LAK run on InGaO3 (Cmc21), +1% biaxial strain in the (010) plane finished: direction-averaged hole mass mh (harmonic mean) = 1.700 m0
r²SCAN run on CdSnBr₆ (R-3) finished: direction-averaged hole mass mh (harmonic mean) = 0.853 m0, median optical transition energy = 6.301 eV
rVV10 run on C10H6Ga2F4N4 (C2/m), +1.5% uniaxial strain along [001] (remark: doubtful) finished: direction-averaged hole mass mh (harmonic mean) = 4.222 m0
GGA-PBEsol run on CsHgN3O6 (R3) (remark: doubtful) finished: direction-averaged hole mass mh (harmonic mean) = 1.287 m0
HSE run on Bi2O2Se (I4/mmm), +0.75% shear strain between [001] and [100] (remark: doubtful) finished: direction-averaged hole mass mh (harmonic mean) = 0.457 m0 [observed: unstrained Bi2O2Se (I4/mmm): hole mass 2.41 m_e (single crystal, longitudinal, ARPES)]
v2-sregTM run on ordered Ga₀.₂₅Sc₀.₂₅Al₀.₅N (I-4m2) finished: direction-averaged hole mass mh (harmonic mean) = 0.441 m0
BEEF-vdW run on Au2HgSiS3Se (Cm), on the lattice of Ag2HgSiS3Se (remark: doubtful: the gap is so narrow that the bands may be inverted) finished: direction-averaged hole mass mh (harmonic mean) = 0.461 m0
HSE run on BaHfAsPO₈ (Cm) (remark: doubtful) finished: direction-averaged hole mass mh (harmonic mean) = 3.871 m0
mBJ run on scheelite SrWO4 (I41/a), -3% uniaxial strain along [110] (remark: doubtful) finished: direction-averaged hole mass mh (harmonic mean) = 2.901 m0
GGA-PBEsol run on wurtzite CdS (P63mc), +1% biaxial strain in the (10-10) plane finished: direction-averaged hole mass mh (harmonic mean) = 0.321 m0, E_strain = 1.020 meV atom⁻¹, average in-plane stress (tensile positive) = 0.808 GPa [observed: unstrained CdS (P63mc): hole mass 0.8 m_e (density-of-states)]
r²SCAN run on Pb₂Hf₇O₁₆ (R-3) (remark: doubtful) finished: direction-averaged hole mass mh (harmonic mean) = 1.057 m0
MS2 run on MgCu₂SiSSe₃ (Cm), -1.6% equibiaxial strain in (001) finished: direction-averaged hole mass mh (harmonic mean) = 0.539 m0